- orthorhombic La5In2Si2 (Cmce): r2SCAN volume per atom 30 Å³ per atom
- trigonal TiCr3Ga2C2 (P3m1): r2SCAN (remark: metallic, and in good metals electrons carry most of the heat) B/G 1.39, compressional wave velocity 6.60 km s⁻¹, S-wave velocity VS 4.00 km s⁻¹, Debye-averaged speed of sound 4.42 km s⁻¹, Debye temperature TD 570 K, minimum lattice thermal conductivity κ_min 1.5 W/m·K
- Y2Pt4Ga3Si (P-4m2): r2SCAN gallium 4p occupation number per atom 2.3, centroid of the occupied Ga 4p PDOS (EF = 0) -3.71 eV, silicon 3p occupation number per atom 2.8, centroid of the occupied Si 3p PDOS (EF = 0) -4.09 eV
- NiRuGa2 (Fm-3m): r2SCAN K0 201 GPa
- cubic SrPd3B (Pm-3m): r2SCAN D(EF) 0.77 per eV per atom
- PtCuZn6 (R-3m): r2SCAN average Bader charge of Pt -1.14 e, average Bader charge of Cu -0.27 e, average Bader charge of Zn 0.24 e
- Pd3AgZn12 (P4/mmm): r2SCAN imaginary part of the dielectric constant due to interband transitions at 0.5 eV 48, imaginary part of the dielectric constant due to interband transitions at 0.75 eV 22, imaginary part of the dielectric constant due to interband transitions at 1 eV 8.3, imaginary part of the dielectric constant due to interband transitions at 1.25 eV 4.2, imaginary part of the dielectric constant due to interband transitions at 1.5 eV 5.6, imaginary part of the dielectric constant due to interband transitions at 2 eV 13
- tetragonal Ni7GaAs2 (I4/mmm): r2SCAN volume per atom 12 Å³ per atom
- monoclinic Sc4Nb2Si3C3 (C2/c): r2SCAN scandium 3d occupation number per atom 1.8, centroid of the occupied Sc 3d PDOS (EF = 0) -2.40 eV, niobium 4d occupation number per atom 4.1, silicon 3p occupation number per atom 3.0, centroid of the occupied Si 3p PDOS (EF = 0) -2.94 eV, carbon 2p occupation number per atom 3.3
- Na2B12H12 (P21/c): r2SCAN shifted to the HSE06 gap n (λ = 589 nm, E at 10° to a) 1.76, refractive index n along [010] at λ = 589 nm 1.77, refractive index approximately perpendicular to (001) at a wavelength of 589 nm 1.77
- Na3NbF8 (C2/c): r2SCAN effective electron mass at 12° to the a* axis 14 m0, electron mass parallel to the b-axis 14 m0, conduction-band effective mass at 12° from the c axis 38 m0
- Li8Ce7Ge10 (Cmmm): r2SCAN germanium 4p occupation number per atom 3.1, centroid of the occupied Ge 4p PDOS (EF = 0) -1.80 eV
- rhombohedral Cs3Co2Cl8 (R-3m): r2SCAN+U+rVV10 average Bader charge of Cs 0.88 e, average Bader charge of Co 1.31 e, average Bader charge of Cl -0.66 e
- orthorhombic KZr2Se6 (Immm): r2SCAN+rVV10 zz component of the K electric-field-gradient tensor in its principal axis system -1.66 ×10²¹ V/m², asymmetry parameter of the electric field gradient at K 0.28, absolute value of eQV_zz/h at the potassium nucleus 2.42 MHz, highest pure quadrupole resonance frequency of potassium 1.23 MHz, zz component of the Zr electric-field-gradient tensor in its principal axis system 0.75 ×10²¹ V/m², asymmetry parameter of the electric field gradient at Zr 0.33
- triclinic AuGeTe (P1): r2SCAN+rVV10 shortest Au–Ge bond length 2.46 Å, dNN(Ge–Ge) 2.48 Å, shortest Ge–Te bond length 2.65 Å, shortest Au–Te bond length 2.67 Å
- tetragonal MgFe3Cr8O16 (P-4m2): r2SCAN+U E_hull 0.0 meV/atom, mass per unit volume 4.87 g cm⁻³
- orthorhombic MoCr2Si (Ama2): r2SCAN molybdenum 4d occupation number per atom 5.4, centroid of the occupied Mo 4d PDOS (EF = 0) -3.16 eV, chromium 3d occupation number per atom 5.2, centroid of the occupied Cr 3d PDOS (EF = 0) -2.42 eV, silicon 3p occupation number per atom 2.9, centroid of the occupied Si 3p PDOS (EF = 0) -4.39 eV
- monoclinic calcium tetrafluoroborate (C2/c): r2SCAN volume per atom 15 Å³ per atom; vs measured: Ca(BF4)2 (Pbca): volume 12.56 Å³/atom (diffraction)
- V2Ru3Ir3 (Pm), 193Ir Mössbauer spectrum: r2SCAN mean isomer shift δ with respect to metallic iridium 1.17 mm/s
- orthorhombic FeGeOSe (Pca21): r2SCAN+rVV10 ΔEf -0.7 eV/atom
- orthorhombic Li2S·5H2O (Cmcm): r2SCAN+rVV10 shifted to the HSE06 gap energy at which direct absorption first reaches 1 per micrometre 5.43 eV, calculated absorption threshold measured from the band-gap energy 0.07 eV, energy at which direct absorption first reaches 10 per micrometre 5.96 eV, optical absorption coefficient for vertical transitions at a wavelength of 589 nm 0.00 per μm, limiting efficiency of a 0.5-micrometre-thick solar cell based on the direct absorption spectrum 0.0 %
- orthorhombic ordered Na0.5Li0.5YCl4 (Cmmm): r2SCAN+rVV10 electron effective mass me* along the c direction 0.56 m0, electron mass parallel to the b-axis 7.0 m0, effective mass of electrons along the crystallographic a axis 10 m0
- monoclinic RbMnIBr2 (P21/m): r2SCAN+U+rVV10 shifted to the HSE06 gap refractive index extrapolated to infinite wavelength 1.82, optical dielectric constant 3.32, RI at 589 nm 1.87, birefringence Δn at long wavelengths 0.045, 589 nm birefringence 0.053, constringence 26
- monoclinic Bi4MnS7 (C2/m): r2SCAN shifted to the HSE06 gap n(589 nm) at 28° from c 3.54, n (λ = 589 nm, E at 14° to a) 3.99, refractive index n along [010] at λ = 589 nm 4.15